Calculated properties

dithallium tritelluride (space group C2/c, #15) by vdW-DF-cx => V/N 32.2 A^3/atom; vs experimental value: Tl2Te3 (Cc): volume = 32.91 Å³/atom (diffraction)
tin(II) bromide (space group Pnma, #62) by optB86b-vdW => total magnetic moment per atom 0.00 Bohr magnetons per atom
ZrMgN2 (space group P3m1, #156) by hybrid DFT (HSE06) => κph(300 K) along a from HSE06 Boltzmann transport calculations 24.24 W/m-K, phononic thermal conductivity κph parallel to the crystallographic b axis at room temperature from the BTE at the HSE06 level 24.24 W/m-K, c-axis lattice thermal conductivity at room temperature from the Boltzmann transport equation with HSE06 18.91 W/m-K, mean free path above which phonons carry half of the heat at room temperature (Boltzmann transport, HSE06) 63.9 nm, mean phonon thermal conductivity κph at room temperature for isotopically pure material (Boltzmann transport, HSE06) 23.28 W/m-K, four-phonon scattering fraction for heat-carrying phonons at room temperature (BTE, HSE06) 5.3 %
Al8Cu4Ca (space group I4/mmm, #139) by DFT (r2SCAN) => rms Fermi velocity 7.48 10⁵ m/s, plasma frequency along the a axis 4.54 eV, ωp (E ∥ b) 4.54 eV, c-axis plasma frequency 4.42 eV
CdHgTe2 (space group R3m, #160) by r²SCAN+rVV10 => total magnetic moment per atom 0.00 Bohr magnetons per atom
ε-Ti2N (space group P42/mnm) by DFT (r2SCAN) => formation energy from the elements -1.44 eV atom⁻¹; vs experimental value: formation enthalpy = -397.4 kJ/mol (handbook value quoted as experimental)
SnY2Se (space group Cmcm, #63) by the Boltzmann equation for a metal (on r²SCAN's electron-phonon coupling, with PBEsol's spin-orbit correction) => electronic mean free path ℓ at room temperature from r²SCAN, with any spin–orbit coupling correction included 4.9 nm, phonon-limited electrical resistivity at room temperature 65.73 μΩ-cm, r2SCAN resistivity of a square wire of width 8 nm at room temperature, including any spin-orbit correction 63.6 μΩ-cm, τ_Drude (300 K, r2SCAN, SOC-corrected where applicable) 9.4 fs, ρ_max/ρ_min over directions (r2SCAN, SOC-corrected where applicable) 2.14, ρph(300 K) along the best-conducting direction (r2SCAN, SOC-corrected where applicable) 45.77 μΩ-cm
SnCo (space group P6/mmm, #191) by DFT (PBEsol) => formation energy from the elements -0.15 eV atom⁻¹; vs experimental value: formation enthalpy = -7 kcal/mol (298 K)
indium disilicate (space group P21/c, #14) by DFT (r2SCAN) => lattice thermal conductivity along the most conductive direction at room temperature (BTE, r2SCAN) 8.11 W/m-K
SnTi3N2 (space group P63/mmc, #194) by DFT (r2SCAN) => modulus of elasticity in shear 103 GPa, elastic modulus (E) 260 GPa
disodium cyanamide (space group I4/mmm, #139) by DD-r²SCANH => theoretical bandgap energy 6.08 eV
Ga2MgGeN4 (space group I-42m, #121) by DFT (r2SCAN) => theoretical min. direct gap 2.62 eV
CsCl-type RhMn by DFT (r2SCAN) => V/N 14.0 A^3/atom; vs experimental value: volume = 14.20 Å³/atom (diffraction)
hafnium oxysulfide (space group P213, #198) by r²SCANh => high-frequency dielectric constant 6.23, lowest zone-centre optical mode frequency 109 cm-1, wavenumber of the highest vibrational mode at the Brillouin zone center with TO–LO splitting 641 cm-1
WTa3B4 (space group Amm2, #38) by DFT (r2SCAN) => V/N 11.0 A^3/atom
CuSr2As2O8 (space group C2/m, #12) by r²SCAN+U => calculated density 5.16 g/cm^3, decomposition energy ΔEd (compound minus competing phases) 180 meV per atom
Zn3Ni20B6 (space group Fm-3m, #225) by DFT (r2SCAN) => calculated density 8.49 g/cm^3, decomposition energy ΔEd (compound minus competing phases) -13 meV per atom, atomisation energy per atom 4.91 eV atom⁻¹, total DOS at the Fermi energy 0.46 per eV per atom
CrFeY2O6 (space group P21/c, #14) by DFT (r2SCAN) => line separation of the ⁵⁷Fe quadrupole doublet 0.22 mm/s
BiTa7O19 (space group P-6c2) by r²SCAN with independent particles and HSE06's gap, at long wavelengths => long-wavelength birefringence in the independent-particle approximation 0.050, independent-particle refractive index in the long-wavelength limit 2.23
ZnYCsTe3 (space group Cmcm, #63) by r²SCAN+rVV10 => total magnetic moment per atom 0.00 Bohr magnetons per atom
Zn2HfO4 (space group C2/m) by r²SCAN's bands fitted to HSE06's (with spin-orbit coupling) => Eg of the adopted band structure in HSE06 with spin-orbit interaction 4.53 eV
wolframite-type manganese molybdate (space group P2/c, #13) by r²SCAN+U, with HSE06's ε∞ => wavenumber of the highest vibrational mode at the Brillouin zone center with TO–LO splitting 875 cm-1, maximum principal refractive index n_max 2.45
ZrTe4 (space group P4/mcc) by Boltzmann equation in r²SCAN => off-diagonal fraction κOD/κL at room temperature (BTE, r2SCAN) 2.01 %, mean phonon Γ/ω at room temperature (r2SCAN BTE) 1.43 %
IrFe3La4Si4 (space group P-4m2, #115) by DFT (r2SCAN) => maximum local magnetic moment 1.81 μB, μ0M 0.01 T, magnitude of the spin polarization at the Fermi level 3 %